Simulation summary

Crystal; Space group; Functional; Atomic volume [Å3/atom]; observed
Sc2MgAg; P4/mmm, tetragonal; r²SCAN; 21.1; -
Y3Pt2Si3; Cmcm, orthorhombic; r²SCAN; 19.6; -
NiPd5Te; P4/mmm, tetragonal; r²SCAN; 16.4; -
CaPtAs; I4_1md, tetragonal; r²SCAN; 21.3; -
Hf2Nb3Si4; P2_1/c, monoclinic; r²SCAN; 16.4; -
NiPdAu2Bi6; P2_1/c, monoclinic; r2SCAN+rVV10; 24.6; -
Zr4GaSb; P4/mcc; r²SCAN; 21.6; -
MoPt6Cu; P4/mmm, tetragonal; r²SCAN; 14.8; -
La2Ni3IrSi4; P4mm, tetragonal; r²SCAN; 16.6; -
K2ReBr2Cl4; C2/m, monoclinic; r2SCAN+rVV10; 27.3; -
GdPtAs; P6_3/mmc, hexagonal; r²SCAN; 20.6; -
CsLiHfSe3; P2_1/m, monoclinic; r2SCAN+rVV10; 28.1; -
C12H8Cl2N2O5; Cc; r2SCAN+rVV10; 10.3; -
La2ScAg3; P4/mmm, tetragonal; r²SCAN; 24.8; -
Sr4RhCl3; P2/c, monoclinic; r2SCAN+rVV10; 30.5; -
Gd2YMg3Pd2Au; Amm2, orthorhombic; r²SCAN; 22.2; -
ZnGaCr4S8; F-43m; r²SCAN; 18.0; -
CuMgGe2O6; C2/c, monoclinic; r²SCAN; 11.0; -
Cs3WS4; Pnma, orthorhombic; r2SCAN+rVV10; 34.5; -
Pb2ZnCl6; C2/c, monoclinic; r2SCAN+rVV10; 26.6; -
ordered RbYSe0.5S1.5; P3m1, trigonal; r2SCAN+rVV10; 27.7; -
MoNi3Pt2; C2/m, monoclinic; r²SCAN; 12.9; -
Mn2Rh3Sn; Cmmm, orthorhombic; r²SCAN; 14.9; -
TaCo3; I4/mmm, tetragonal; r²SCAN; 12.1; TaCo3 (Pm-3m): volume = 12.36 Å³/atom (diffraction)
MnIr3; Pm-3m, cubic; r²SCAN; 13.9; -
ordered Zr1.5Ti0.5Sn; Ibam, orthorhombic; r²SCAN; 22.1; -
La3CeNd2N6; C2/m, monoclinic; r²SCAN; 17.6; -
C8H12O4; P-1, triclinic; r2SCAN+rVV10; 7.8; volume = 8.54 Å³/atom (298 K, diffraction)
Au2SnSb; R-3m, rhombohedral; r²SCAN; 23.1; -
Gd6MnSi2S14; P3; r²SCAN; 21.2; -
VOF; Pnma; r2SCAN+U; 9.9; -
Li4PbCu3F12; Im-3; r²SCAN; 10.3; -